{"compound": "Mg3LaMn4O12", "space_group": "Im-3", "method": "PBE+U", "cell volume per atom [Å^3/atom]": 10.4}
{"compound": "In₂GaAlS₆", "space_group": "P6̄m2, No. 187", "system": "pressurized to 0.5 GPa", "method": "PBE", "unit-cell edge length a [angstrom]": 3.988, "lattice parameter c [angstrom]": 15.47, "density [g/cm³]": 4.043, "average nearest-neighbor distance [angstrom]": 2.455, "shortest center-to-vertex distance in the In coordination polyhedron [angstrom]": 2.676, "maximum first-shell bond length around indium [angstrom]": 2.683}
{"compound": "NbSiO₄", "space_group": "P2, No. 3", "method": "PBEsol", "density [g/cm³]": 2.883, "average nearest-neighbor distance [angstrom]": 1.697, "unit-cell edge length a [angstrom]": 5.545, "lattice constant b [angstrom]": 6.390, "lattice parameter c [angstrom]": 9.031, "β (conventional cell) [deg]": 92.56}
{"compound": "ScVSi₂", "space_group": "Pmc2₁, No. 26", "system": "+4.5% uniaxial strain parallel to [001]", "method": "PBE", "cell volume per atom [Å^3/atom]": 15.7}
{"compound": "MnCr2O4", "space_group": "F-43m", "system": "+1% biaxial strain in the (001) plane", "experiment": "unstrained MnCr2O4 (phase not stated): saturation moment per atom = 0.171 μB (4.2 K, measured at 10 kOe)", "method": "PBEsol+U", "magnetic moment per atom [μ_B/atom]": 0.86}
{"compound": "Ti₂Pd₃AlBr₂", "space_group": "I4̄m2, No. 119", "system": "in the unit cell of Ti₂Pd₃AlI₂", "method": "LDA", "magnetic moment per atom [μ_B/atom]": 0.01}
{"compound": "Ni₃Cd₂Ga", "space_group": "P4/mmm, No. 123", "method": "PBE", "cell volume per atom [Å^3/atom]": 14.4}
{"compound": "La₂Co₃", "space_group": "Cmce, No. 64", "system": "+0.8% uniaxial strain parallel to [001]", "experiment": "La2Co3 (Cmce): a = 4.853, b = 10.35, c = 7.801 Å (on the paper's own axes)", "method": "PBEsol", "unit-cell edge length a [angstrom]": 4.696, "lattice constant b [angstrom]": 10.08, "lattice parameter c [angstrom]": 7.645, "density [g/cm³]": 8.341, "average nearest-neighbor distance [angstrom]": 2.574, "shortest center-to-vertex distance in the Co coordination polyhedron [angstrom]": 2.348}
{"compound": "La₂PdSiO₆", "space_group": "P4/mmm, No. 123", "method": "PBE", "remark": "doubtful", "density of states within about 0.2 eV of the Fermi energy [states/eV per atom]": 0.148}
{"compound": "MgZn₂O₃", "space_group": "P6₃mc, No. 186", "method": "PBEsol", "density [g/cm³]": 4.746, "average nearest-neighbor distance [angstrom]": 1.972, "unit-cell edge length a [angstrom]": 3.255, "lattice parameter c [angstrom]": 15.49}
{"compound": "Co₂ZrSnH₆", "space_group": "Amm2, No. 38", "system": "ferromagnetic", "method": "r²SCAN", "remark": "doubtful", "highest spin magnetic moment among all atomic sites [μB]": 1.410}
{"compound": "cubic K2SnCl6", "space_group": "Fm-3m", "experiment": "a = 9.99 Å (K2PtCl6 type (J1_1)), density = 2.71 g/cm³ (cubic)", "method": "PBE", "unit-cell edge length a [angstrom]": 10.24, "density [g/cm³]": 2.537, "average nearest-neighbor distance [angstrom]": 2.723, "shortest center-to-vertex distance in the Cl coordination polyhedron [angstrom]": 2.467, "maximum first-shell bond length around chlorine [angstrom]": 2.467}